compound	space group	system	lab value	method	remark	result
MoSeTe	P6$_3$mc	sheet, 4 monolayers	-	LDA	doubtful	work function 5.7 eV
intermetallic RuIr	P$\bar{6}$m2	point defect H$_\text{i}^{0}$, 36-atom supercell	-	LDA	-	density of states within about 0.4 eV of the Fermi level 0.937 states/eV per atom
WS2	-	neutral S vacancy in a sheet, 36-atom cell	-	PBE	-	ionization potential 5.7 eV
MnP-type NiSi	Pnma	Ge substituting for Si, 1 in 16	-	PBE	-	mean distance from the doped site to its 8 nearest neighbours 2.488 Å; change in volume per atom 0.789 %
TiSn3S4Te2Se2	C2/m	-	-	PET-OMAD-S (machine-learned potential)	-	energy of formation -0.5 eV per atom
LaTa3O9	C2/m	-	-	PBEsol	-	lattice constant a 16.64 Å; lattice constant b 5.540 Å; lattice constant c 9.670 Å; β of the conventional cell 125.0 °
intermetallic PtHg$_2$GaPb$_2$	R$\bar{3}$m	point defect V$_\text{Pb}^{0}$, 24-atom supercell	-	PBE	-	mean outward shift of the defect site's first shell of neighbours -0.154 Å; largest shift of a host atom 0.453 Å
orthorhombic tridymite (SiO2)	C2221	-	SiO2 (phase not stated): band gap 9.0 eV (indirect)	WC	-	theoretical band gap 5.7 eV
BiSbSe$_2$Te	R3m	sheet, 3 monolayers	bulk BiSbSe2Te (tetradymite solid solution, R-3m): band gap 0.3 eV (77 K, scanning tunneling spectroscopy)	HSE06	-	theoretical smallest direct gap 0.833 eV
GeBi$_2$Te$_4$	R$\bar{3}$m	-	volume 29.61 Å³/atom (diffraction)	LDA	-	volume 31 Å³ per atom
TaSbO$_5$	Amm2	point defect V$_\text{O}^{0}$ (next to 2 Sb), 28-atom simulation cell, with respect to the elemental phases	-	PBEsol	doubtful	defect formation energy 2.4 eV
SnZn$_2$Mg$_2$SiO$_8$	Imm2	-	-	PBE	-	energy of mixing from MgZnSiO4 and MgZnSnO4 in the Imma structure 27.62 meV/atom
PtNi2Cu2Al5	P3m1	neutral Al vacancy (next to 6 Al, 1 Cu and 4 Ni), 30-atom cell, from the pure elements	-	PBE	doubtful: it includes the strain energy of another functional's geometry	defect formation energy 2.4 eV
(100) SnSi$_2$C$_3$ surface	Imm2	film thickness 9.7 Å	-	LDA	-	ionization potential 5.4 eV
GaLi$_2$PTe	P4/mmm	point defect Si$_\text{Ga}$, 25% Si doping	-	PBE	-	lattice constant a 3.618 Å; lattice constant c 7.746 Å; mean distance from the doped site to its 4 nearest neighbours 2.413 Å; change in volume per atom -0.939 %
BiSbSe3	R3m	sheet, 1 layer	-	HSE06	-	theoretical band gap 1.2 eV
VOCl	Pmmn	biaxially strained by +1.5% in the (001) plane	VOCl (Pmmn): ordered moment 1.3 μB (for V, roughly, at 2 K, by neutron diffraction, on a powder)	LDA+U	-	largest spin moment on one atom 1.900 μB
Ta$_2$NbN$_3$ (tantalum niobium nitride)	P$\bar{6}$	-	-	PBE	-	density of states within about 0.4 eV of the Fermi level 0.119 states/eV per atom
(001) η-Sn$_4$Au surface	Ccce	film thickness 9.7 Å	-	PBEsol	-	surface energy 0.6 J/m²
PtPdSi$_2$ (platinum palladium silicide)	P2$_1$/m	-	-	PET-OMat-S (machine-learned potential)	-	shear modulus (Hill average) 64.73 GPa; Young's modulus (Hill average) 170.8 GPa; Poisson's ratio (Hill average) 0.319; longitudinal speed of sound in a polycrystal 4.994 km/s; transverse speed of sound in a polycrystal 2.575 km/s; elastic Debye temperature 346.5 K
Sn$_4$La$_2$RbKO$_{12}$	I4/mmm	-	-	vdW-DF	-	mean electron mass 0.17 electron masses
InGaP2	Pmn21	(110) surface, 7.1 Å film	bulk Ga0.5In0.5P (alloy, F-43m): band gap 1.9 eV (298 K, direct, random alloy (disordered Ga/In))	PBE0@PBE	-	theoretical smallest direct gap 2.235 eV
Na$_2$S (sodium sulfide)	Pnma	-	Na2S (Fm-3m): volume 23.39 Å³/atom (diffraction)	PBEsol	-	volume 21 Å³ per atom
La2AlGaO6	R-3	-	-	r²SCAN	-	mean electron mass 1.35 electron masses